formula, space group, system, theory, volume [Å³/atom], experiment
Sr2HfNbO6, P4/mmm, -, SevenNet-0 (machine-learned potential), 14, -
iron monoselenide, Cmme, (001) in-plane biaxial strain of -1.2%, rev-vdW-DF2, 18, "unstrained FeSe (P4/nmm): volume 19.66 Å³/atom (295 K, diffraction)"